With PBE0@PBE, we obtain for an isolated sheet of SnSSe [P3m1] (1-layer-thick film) (remark: doubtful) an E_vac − E_VBM of 6.84 eV. Calculations on an isolated sheet of LaOBiS2 [P4/nmm] (2 ML) with PBE+D3 yield an E_vac − E_VBM of 5.27 eV. Calculations on a (1 0 0) slab of ordered MgSn0.5Si0.5N2 [I-4] (4.7 Å thin film) with PBE+D3 yield an E_vac − E_VBM of 4.28 eV. Calculations on a (0001) slab of ilmenite-type SnMgO3 (18.8 Å thin film) with revPBE+D3(BJ) yield an E_vac − E_VBM of 6.29 eV. Calculations on a sheet of WMoS2Se2 [Cm] (3 layers) with LDA (remark: doubtful) yield an E_vac − E_VBM of 5.29 eV. Calculations on a (10-10) slab of wurtzite ZnO [P6_3mc] (11.4 Å thin film) with PW91 yield an E_vac − E_VBM of 5.90 eV. Experimentally, it has an ionisation energy of 7.82 eV ((10-10) face). With HSE, we obtain for a (1 1 1) slab of cubic Ag2O [Pn-3m] (11.1 Å thin film) an E_vac − E_VBM of 5.74 eV. With GGA-PBEsol, we obtain for a (11-20) slab of GeSiCSn [R3m] (7.5 Å thin film) an E_vac − E_VBM of 4.55 eV. Calculations on a (10-10) slab of wurtzite LiCl (13.6 Å thin film) with GGA-PBE yield an E_vac − E_VBM of 7.47 eV. Calculations on the (11-20) surface of Be2YN2Br [P-6m2] (4.7 Å film) with r²SCAN (remark: doubtful: the cells may differ in a second way, such as a distortion that only some of them made, so their differences needn't come from the stated change) yield an E_vac − E_VBM of 4.20 eV. Calculations on an isolated sheet of 1T-SnS2 (4 ML) with PBE0@PBE yield an E_vac − E_VBM of 7.60 eV. Experiment gives SnS2 (P-3m1) an ionisation energy of 6.54 eV. With PBE+D3(BJ), we obtain for a (0 1 0) slab of orthorhombic ZnSiN2 (9.5 Å thin film) an E_vac − E_VBM of 6.05 eV. Calculations on a (1 1 0) slab of ordered Mg0.75Zn0.25O [P4/mmm] (10.7 Å thin film) with HSE yield an E_vac − E_VBM of 5.99 eV. Calculations on a (10-10) slab of 2H-Si0.5Ge0.5 (H-passivated thin film, t = 6.8 Å) with HSE06@PBE yield an E_vac − E_VBM of 4.94 eV. With PBE+D3(BJ), we obtain for a (11-20) slab of Al3P2As [P3m1] (3.9 Å thin film) an E_vac − E_VBM of 5.88 eV. Calculations on a (0 1 0) slab of monoclinic ZrO2 (5.2 Å thin film) with HSE06@PBE yield an E_vac − E_VBM of 5.01 eV.